| crystal | space group | system | experiment | method | calculated smallest direct gap [eV] |
|---|---|---|---|---|---|
| α-CsPbI3 | - | at 4 gigapascals | - | GW (G0W0 from PBE) | 1.316 |
| rutile GeO2 | - | strained +1.12% in shear between [110] and [001] | unstrained GeO2 (rutile, P42/mnm): band gap 4.68 eV (10 K, optical absorption) | HSE06@PBE | 3.431 |
| orthorhombic InAl2PAs2 | Imm2, #44 | - | - | GGA-PBE | 1.299 |
| monoclinic KBiZr2O6 | C2/m, #12 | under biaxial strain of +1.5% in the (010) plane | - | r²SCAN | 3.446 |
| tetragonal AlVO4 | I-4m2, #119 | (100)-plane biaxial strain: +1%, cell clamped out of plane | - | GGA-PBE | 0.746 |
| monoclinic SnGe5Se2Te4 | Cm, #8 | uniaxial [001] strain of +1% | - | HSE06@PBE | 0.925 |
| cubic HfNiSi | F-43m, #216 | (001)-plane biaxial strain: +3%, cell clamped out of plane | - | GW (G0W0 from PBE) | 1.814 |
| rhombohedral InGaPAs | R3m, #160 | uniaxial [11-20] strain of +0.75% | - | HSE06@PBE | 0.691 |